Computed values

1. orthorhombic GeSe, freestanding sheet, 4 monolayers: HSE06@PBE calculated direct gap E_g,dir 1.351 eV [expt.: GeSe (Pnma): smallest direct gap 1.52 eV (nanostructure, 4 layers, diffuse reflectance)]
2. CdInAlO₄ in R3m: PBE calculated direct gap E_g,dir 1.066 eV
3. Cd₂Zn₃Se₄Te in Imm2, (100) facet, 8.5 Å thin film: PBE calculated direct gap E_g,dir 1.418 eV
4. wurtzite CdTe in P6₃mc, (101̄0) facet, 16.2 Å thin film: r2SCAN calculated direct gap E_g,dir 1.568 eV [expt.: CdTe (wurtzite, P63mc): band gap 1.53 eV (nanostructure, micro-photoluminescence)]
5. ordered W₀.₅Mo₀.₅S₂ in Pmma, freestanding sheet, 1-layer: HSE06 calculated direct gap E_g,dir 2.337 eV [expt.: bulk W0.5Mo0.5S2 (alloy, P63/mmc): smallest direct gap 1.92 eV (80 K, reflectance)]
6. 1T-PtSe₂ in P3̄m1, freestanding sheet, 2 monolayers: LDA (VWN) calculated direct gap E_g,dir 0.745 eV
7. ordered AlSe₀.₅S₀.₅ in R3m, freestanding sheet, 4 monolayers: HSE06+D3(BJ) calculated direct gap E_g,dir 3.168 eV
8. In4AlP3As2 in R3m, (11-20) surface, 8.3 Å film: r²SCAN+rVV10 calculated direct gap E_g,dir 1.650 eV
9. CsBrF in I4/mmm, (110) facet, 6.1 Å thin film: HSE06@PBE calculated direct gap E_g,dir 4.001 eV
10. Al₂O₃ in R3̄, (112̄0) facet, 4.8 Å thin film: PBE calculated direct gap E_g,dir 3.459 eV [expt.: bulk Al2O3 (α, R-3c): band gap 8.7 eV (single crystal)]
11. InAlO₃ in R3m, (112̄0) facet, 8.1 Å thin film: HSE06@PBE calculated direct gap E_g,dir 3.150 eV
12. BN in F4̄3m: HSE06@PBE calculated direct gap E_g,dir 10.56 eV [expt.: BN (hexagonal (layered), P63/mmc): smallest direct gap 6.42 eV (film, 300 K, photocurrent excitation spectroscopy)]